Computed values

compound  symmetry  method  remark  result  experiment
TiTaCoNi  F-43m  r²SCAN  -  largest atom-resolved magnetic moment 1.56 μ_B; volume magnetization μ0M 0.04 T; absolute spin polarisation at the Fermi level 35 %  -
Ni2Ir2Pt  C2/m, no. 12  r²SCAN  -  largest atom-resolved magnetic moment 0.58 μ_B; volume magnetization μ0M 0.00 T; absolute spin polarisation at the Fermi level 0.00 %; ferromagnetic stabilization energy relative to the lowest competing magnetic order -6 meV per magnetic atom  -
Li5Cr2V5O12  P1  r2SCAN+U  -  largest atom-resolved magnetic moment 2.40 μ_B; volume magnetization μ0M 0.00 T; ferromagnetic stabilization energy relative to the lowest competing magnetic order -102 meV per magnetic atom  -
NiVO3  P-1, no. 2  r2SCANh  -  largest atom-resolved magnetic moment 1.64 μ_B; volume magnetization μ0M 0.00 T; ferromagnetic stabilization energy relative to the lowest competing magnetic order -38 meV per magnetic atom  -
Ni2Ga2Ge2O9  P-3c1  r2SCAN+U  -  largest atom-resolved magnetic moment 1.67 μ_B; volume magnetization μ0M 0.00 T; ferromagnetic stabilization energy relative to the lowest competing magnetic order -3 meV per magnetic atom  -
PbGdFeTiO6  P21, no. 4  r²SCAN  -  largest atom-resolved magnetic moment 6.88 μ_B; volume magnetization μ0M 0.00 T; ferromagnetic stabilization energy relative to the lowest competing magnetic order -13 meV per magnetic atom  -
Cu2IrO5  C2/c, no. 15  r²SCAN  -  largest atom-resolved magnetic moment 0.67 μ_B; volume magnetization μ0M 0.00 T; absolute spin polarisation at the Fermi level 0.00 %; ferromagnetic stabilization energy relative to the lowest competing magnetic order -36 meV per magnetic atom  -
MnO2  Pbcn  r2SCAN+U  -  largest atom-resolved magnetic moment 2.51 μ_B; volume magnetization μ0M 0.00 T; ferromagnetic stabilization energy relative to the lowest competing magnetic order -13 meV per magnetic atom  MnO2 (P42/mnm): ordered moment = 2.34 μB (for Mn)
Gd2Cu2O5  Pbam, no. 55  r²SCAN  -  largest atom-resolved magnetic moment 6.88 μ_B; volume magnetization μ0M 0.00 T; ferromagnetic stabilization energy relative to the lowest competing magnetic order -60 meV per magnetic atom  -
Sc12Ni6Ge  Im-3, no. 204  r²SCAN  -  largest atom-resolved magnetic moment 0.02 μ_B; volume magnetization μ0M 0.03 T; absolute spin polarisation at the Fermi level 24 %  -
Mg12Ti3CO13N  P3m1, no. 156  r²SCAN  the magnetic order is undecided  largest atom-resolved magnetic moment 0.33 μ_B; volume magnetization μ0M 0.02 T; absolute spin polarisation at the Fermi level 35 %; ferromagnetic stabilization energy relative to the lowest competing magnetic order 0.0 meV per magnetic atom  -
LaTiS3  Pnma, no. 62  r²SCAN  -  largest atom-resolved magnetic moment 0.68 μ_B; volume magnetization μ0M 0.00 T; ferromagnetic stabilization energy relative to the lowest competing magnetic order -13 meV per magnetic atom  -
Ti3ReO8  P2/m, no. 10  r²SCAN  -  largest atom-resolved magnetic moment 0.84 μ_B; volume magnetization μ0M 0.00 T; ferromagnetic stabilization energy relative to the lowest competing magnetic order -167 meV per magnetic atom  -
InCrO3  R-3, no. 148  r²SCAN  -  largest atom-resolved magnetic moment 2.44 μ_B; volume magnetization μ0M 0.00 T; ferromagnetic stabilization energy relative to the lowest competing magnetic order -2 meV per magnetic atom  InCrO3 (Pnma): ordered moment = 2.5 μB (for Cr, at 1.5 K, by neutron diffraction, on a polycrystal)
TiNb2  Fmmm, no. 69  r²SCAN  -  largest atom-resolved magnetic moment 0.55 μ_B; volume magnetization μ0M 0.00 T; absolute spin polarisation at the Fermi level 0.00 %; ferromagnetic stabilization energy relative to the lowest competing magnetic order -7 meV per magnetic atom  -
Cr2TiV2O10  P21/c, no. 14  r2SCAN+U  -  largest atom-resolved magnetic moment 2.41 μ_B; volume magnetization μ0M 0.21 T; ferromagnetic stabilization energy relative to the lowest competing magnetic order -4 meV per magnetic atom  -
Sr2Ga  Pnma, no. 62  r²SCAN  -  largest atom-resolved magnetic moment 0.11 μ_B; volume magnetization μ0M 0.00 T; absolute spin polarisation at the Fermi level 0.00 %; ferromagnetic stabilization energy relative to the lowest competing magnetic order -10 meV per magnetic atom  -
Ti2WO6  Cm  r2SCAN+U  -  largest atom-resolved magnetic moment 0.87 μ_B; volume magnetization μ0M 0.00 T  -
Mg30CoTiO32  P4/mmm, no. 123  r2SCAN+U  the magnetic order is undecided  largest atom-resolved magnetic moment 1.84 μ_B; volume magnetization μ0M 0.06 T; ferromagnetic stabilization energy relative to the lowest competing magnetic order 0.0 meV per magnetic atom  -
SrCaN4  P4/mmm, no. 123  r²SCAN  -  largest atom-resolved magnetic moment 0.27 μ_B; volume magnetization μ0M 0.00 T; absolute spin polarisation at the Fermi level 52 %  -
GdAu3O6  R-3, no. 148  r²SCAN  the magnetic order is undecided  largest atom-resolved magnetic moment 6.85 μ_B; volume magnetization μ0M 0.57 T; ferromagnetic stabilization energy relative to the lowest competing magnetic order 0.0 meV per magnetic atom  -
K2Ag2US4  C2/m  r²SCAN  the magnetic order is undecided  largest atom-resolved magnetic moment 1.96 μ_B; volume magnetization μ0M 0.11 T  -
BiCoMnO5  Pbam  r2SCAN+U  -  largest atom-resolved magnetic moment 2.57 μ_B; volume magnetization μ0M 0.00 T; ferromagnetic stabilization energy relative to the lowest competing magnetic order -5 meV per magnetic atom  -
Mn2Fe3Ge3  Cmcm, no. 63  r²SCAN  the magnetic order is undecided  largest atom-resolved magnetic moment 2.89 μ_B; volume magnetization μ0M 1.44 T; absolute spin polarisation at the Fermi level 38 %; ferromagnetic stabilization energy relative to the lowest competing magnetic order 0.0 meV per magnetic atom  -
lithium nickel oxide (LiNiO2)  P21/m, no. 11  r2SCAN+U  -  largest atom-resolved magnetic moment 0.95 μ_B; volume magnetization μ0M 0.00 T; ferromagnetic stabilization energy relative to the lowest competing magnetic order -45 meV per magnetic atom  -
Mg2MnAu3Sb3  I-4m2, no. 119  r²SCAN  -  largest atom-resolved magnetic moment 4.37 μ_B; volume magnetization μ0M 0.00 T; absolute spin polarisation at the Fermi level 0.00 %; ferromagnetic stabilization energy relative to the lowest competing magnetic order -23 meV per magnetic atom  -
Sc3MgRu4  Im-3m, no. 229  r²SCAN  the magnetic order is undecided  largest atom-resolved magnetic moment 0.25 μ_B; volume magnetization μ0M 0.08 T; absolute spin polarisation at the Fermi level 27 %; ferromagnetic stabilization energy relative to the lowest competing magnetic order 4 meV per magnetic atom  -
Ta3NbO6F6  Pm, no. 6  r²SCAN  -  largest atom-resolved magnetic moment 0.36 μ_B; volume magnetization μ0M 0.00 T; absolute spin polarisation at the Fermi level 0.00 %; ferromagnetic stabilization energy relative to the lowest competing magnetic order -34.9 meV per magnetic atom  -
Cu3In2CrO6  P63/mcm  r2SCAN+U  -  largest atom-resolved magnetic moment 2.49 μ_B; volume magnetization μ0M 0.00 T; ferromagnetic stabilization energy relative to the lowest competing magnetic order -3 meV per magnetic atom  -
V2BrClF4  P2/m, no. 10  r2SCAN+U+rVV10  -  largest atom-resolved magnetic moment 1.51 μ_B; volume magnetization μ0M 0.00 T; ferromagnetic stabilization energy relative to the lowest competing magnetic order -19 meV per magnetic atom  -
CaV2O4  I41/a, no. 88  r2SCAN+U  the magnetic order is undecided  largest atom-resolved magnetic moment 1.54 μ_B; volume magnetization μ0M 0.57 T; ferromagnetic stabilization energy relative to the lowest competing magnetic order 0.0 meV per magnetic atom  CaV2O4 (monoclinic distorted CaFe2O4-type, P21/c): ordered moment = 1.01 μB (single crystal, for V, 6 K, single-crystal neutron diffraction)
Nb12GaGe3  Fm-3, no. 202  r²SCAN  the magnetic order is undecided  largest atom-resolved magnetic moment 0.08 μ_B; volume magnetization μ0M 0.08 T; absolute spin polarisation at the Fermi level 1 %; ferromagnetic stabilization energy relative to the lowest competing magnetic order 1 meV per magnetic atom  -